Computed values

RbGeH2 [C2] by r2SCAN (remark: without LO-TO splitting) -> ω_max(Γ) 1785 cm⁻¹
KF [Fm-3m], +0.8% (111) biaxial strain by r2SCAN (remark: without LO-TO splitting) -> ω_max(Γ) 194 cm⁻¹; vs observed: unstrained KF (Fm-3m): highest zone-centre phonon 185.8 cm⁻¹
BaAg2Si2 [I4/mmm] by r2SCAN (remark: without LO-TO splitting) -> ω_max(Γ) 359 cm⁻¹
beta′-MoO3 [P21/c] by PBEsol (remark: without LO-TO splitting) -> ω_max(Γ) 1017 cm⁻¹; vs observed: MoO3 (alpha, orthorhombic layered, Pnma): highest zone-centre phonon 992 cm⁻¹ (300 K, micro-Raman)
orthorhombic WO3 [Pbcn], ε_[100] = +1%, uniaxial by CHGNet 0.3.0 (machine-learned potential) (remark: without LO-TO splitting) -> ω_max(Γ) 1046 cm⁻¹
Rb3ScBr6 [R-3] by r2SCAN (remark: without LO-TO splitting) -> ω_max(Γ) 231 cm⁻¹
HfTiSn2C4 [P3m1] by PBEsol (remark: without LO-TO splitting) -> ω_max(Γ) 726 cm⁻¹
BaCaZn2Ag2 [P-3m1] by PET-OMAD-S (machine-learned potential) (remark: without LO-TO splitting) -> ω_max(Γ) 183 cm⁻¹
ottemannite (Sn2S3) [Pnma], +0.5% uniaxial strain along [010] by r2SCAN (remark: without LO-TO splitting) -> ω_max(Γ) 318 cm⁻¹
Mg2Zn4S2TeSe3 [C2] by PBEsol (remark: without LO-TO splitting) -> ω_max(Γ) 337 cm⁻¹
TiSb2O6F2 [P-3] by rVV10 (remark: without LO-TO splitting) -> ω_max(Γ) 793 cm⁻¹
HfTi5Mo2Ga4 [C2/m], +1.6% (001) biaxial strain by PBEsol (remark: without LO-TO splitting) -> ω_max(Γ) 292 cm⁻¹
Ti2Ag2NiCuZn2 [P-4m2] by PBEsol (remark: without LO-TO splitting) -> ω_max(Γ) 263 cm⁻¹
WPtRh [I4mm] by PBEsol (remark: without LO-TO splitting) -> ω_max(Γ) 228 cm⁻¹
BiTlSe3 [R3m] by PET-OMAD-S+D3(BJ) (machine-learned potential) (remark: without LO-TO splitting) -> ω_max(Γ) 170 cm⁻¹
Tl2SnSTe2 [P3m1] by r2SCAN (remark: without LO-TO splitting) -> ω_max(Γ) 163 cm⁻¹